First-principles data

When the La-Co-Al compound LaCoAl2 (Cmcm) is calculated with r2SCAN, the formation energy per atom is -0.4 eV per atom.
When rhombohedral KNbO3 (R3m) is calculated with r2SCAN, the formation energy per atom is -2.8 eV per atom. In the lab, KNbO3 (orthorhombic perovskite, Amm2) shows a formation enthalpy of -1336 kJ/mol (powder, 298 K, oxide melt solution calorimetry with thermochemical cycle).
When silver gallium sulfide (Pmc21) is calculated with HSE06, the formation energy per atom is -0.6 eV per atom. Experiment gives AgGaS2 (I-42d) a formation enthalpy of -302.8 kJ/mol, or -0.7846 eV/atom (298 K, EMF).
We ran PBE on GaNb4Te4Se4 (F-43m) and found that its formation energy per atom is -0.7 eV per atom.
When lanthanum orthotellurate (P21) (spin polarization neglected) is calculated with r2SCAN+rVV10, the formation energy per atom is -2.8 eV per atom.
When the Fe-Co-Pt compound Fe3CoPt2 (P4/mmm) is calculated with PBE, the formation energy per atom is -0.1 eV per atom.
We ran r2SCAN+rVV10 on LiGe3SbTe5 (R3m) and found that its formation energy per atom is -0.2 eV per atom.
We ran HSEsol on wurtzite cadmium sulfide and found that its formation energy per atom is -0.8 eV per atom. In experiments on it, the formation enthalpy is -149.4 kJ/mol (hexagonal, 298 K).
When Mn2BeSi3 (P4mm) is calculated with r2SCAN, the formation energy per atom is -0.3 eV per atom.
We ran r2SCAN+rVV10 on PbF3 (lead fluoride) (R-3) and found that its formation energy per atom is -2.3 eV per atom.
We ran r2SCAN on Cu2V4O11 (copper vanadium oxide) (P-1) and found that its formation energy per atom is -2.1 eV per atom.
We ran r2SCAN on the Mn-Ir-Au compound Mn3Ir2Au (P4/mmm) and found that its formation energy per atom is -0.4 eV per atom.
When CsMn3O6 (cesium manganese oxide) (Cm) is calculated with r2SCAN, the formation energy per atom is -2.1 eV per atom.
When Mg2HgF6 (magnesium mercury fluoride) (P-31m) is calculated with HSE06, the formation energy per atom is -2.9 eV per atom.
When EuB2O2S2 (C2/c) is calculated with r2SCAN, the formation energy per atom is -2.0 eV per atom.
We ran r2SCAN on Li2TiCl5 (lithium titanium chloride) (P2/m) and found that its formation energy per atom is -2.0 eV per atom.
When strontium orthotellurate (R-3) is calculated with PBE, the formation energy per atom is -2.3 eV per atom.
We ran r2SCAN on Na2Fe3As4 (Ibam) and found that its formation energy per atom is -0.2 eV per atom.
We ran r2SCAN+D4 on BiAuS2 (P3121) and found that its formation energy per atom is -0.3 eV per atom.
When YNb2Si2 (yttrium niobium silicide) (P4/mbm) is calculated with r2SCAN, the formation energy per atom is -0.6 eV per atom.
When lithium borohydride (F-43m) is calculated with PBE, the formation energy per atom is -0.3 eV per atom. Experiment gives LiBH4 (Pnma) a formation enthalpy of -184.7 kJ/mol, or -0.3191 eV/atom (powder, 298.15 K, calorimetry of hydrolysis in aqueous HCl).
When beryllium phosphide (I-42d) is calculated with r2SCAN, the formation energy per atom is -0.3 eV per atom.
We ran PBE on the Ta-Re-Ru compound Ta2ReRu (Fm-3m) and found that its formation energy per atom is -0.4 eV per atom.
We ran r2SCAN+U on manganese(IV) oxyhydroxide (Cc) and found that its formation energy per atom is -1.4 eV per atom.
We ran r2SCAN on lanthanum dialuminide (P6/mmm) and found that its formation energy per atom is -0.5 eV per atom. In experiments on LaAl2 (Fd-3m), the formation enthalpy is -36 kcal/mol (298 K).
When LiGaSnS4 (lithium gallium tin sulfide) (I-4) is calculated with HSEsol, the formation energy per atom is -0.8 eV per atom.
We ran r2SCAN on the Ho-Os-Zn compound Ho4OsZn3 (P4/mmm) and found that its formation energy per atom is -0.4 eV per atom.
We ran PBE on Sb2O2(SO4) (P21212) (spin polarization neglected) and found that its formation energy per atom is -1.3 eV per atom.
We ran PBE on the Sr-In compound SrIn4 (I4/mmm) and found that its formation energy per atom is -0.3 eV per atom.
We ran PBEsol on LiTbMgHg4 (I-4m2) and found that its formation energy per atom is -0.4 eV per atom.
We ran r2SCAN on UFe2P2 (I4/mmm) and found that its formation energy per atom is -0.7 eV per atom.
We ran PBE on the Ca-Hg compound CaHg2 (Fd-3m) and found that its formation energy per atom is -0.3 eV per atom. Measurements on CaHg2 (phase not stated) find a formation enthalpy of -169 kJ/mol, or -0.584 eV/atom (298 K, Knudsen effusion mass spectrometry).